formula	theory	remark	mean electronic relative permittivity	long-wavelength refractive index (mean over directions)	expt.
chalcopyrite zinc silicon diarsenide	DFT-PBEsol	doubtful	13.07	3.615	electronic permittivity 10.475 (along c), refractive index 3.1 (experimental value quoted from a compilation)